DFT results

crystal  space group  system  experimental value  theory  calculated band gap [eV]
rhombohedral NaAl(CO3)2  R-3c  -  -  DFT-r2SCAN  5.6
monoclinic RbAlSe2  C2/c  -  -  DD-r2SCANH with spin-orbit coupling  4.7
orthorhombic RbInH2  Pnma  -  -  DFT-HSE06  2.0
pyrochlore lutetium titanate  -  -  -  DFT-r2SCAN  3.1
NaMn3O6  P1  -  -  DFT-r2SCAN  1.0
Sc2Se2IBr  Pmm2  -  -  r2SCAN+rVV10  1.7
orthorhombic CrMoBr2Cl4  Fdd2  -  -  r2SCAN+U+rVV10  2.0
orthorhombic InGe2I4Cl  Fmm2  -  -  DFT-HSE06  1.6
monoclinic potassium tungstate  C2/m  -  -  DFT-HSE06  6.2
LiBaNbO4  I-4  -  -  DFT-r2SCAN  5.5
rhombohedral TlLuO2  R-3m  -  -  DFT-HSE06  2.0
BaZnGe2Se6  P1  -  -  HSEsol  2.6
triclinic Pb(AsF6)F  P-1  -  -  DFT-HSE06  6.1
orthorhombic silicon diphosphide  Pnma  start: r²SCAN  optical gap = 2.06 eV (5.5 K, A-exciton photoluminescence)  GW (G0W0 from r2SCAN)  2.4
cubic TaFeRuAl  F-43m  -  -  DFT-HSE06  1.2
cubic Li11Sn4  Pm-3m  -  -  DFT-r2SCAN  0.0
monoclinic NaHfON  P2/m  -  -  r2SCAN+rVV10  1.9
orthorhombic Cs2GaH3  Cmcm  -  -  DD-r2SCANH with spin-orbit coupling  2.2
cubic RbTlSr2F6  Fm-3m  -  -  r2SCAN0  7.8
cubic Zn3FeTe4  P-43m  -  -  DFT-PBE  0.0
monoclinic LiAlSbI7  P2_1  -  -  DFT-HSE06  2.8
monoclinic Sr2(CN2)Br2  C2/m  -  -  DFT-HSE06  5.2
rhombohedral BaPb2I6  R-3  -  -  DFT-HSE06  3.7
CaLu2HfO6  P21  -  -  r2SCANh  6.4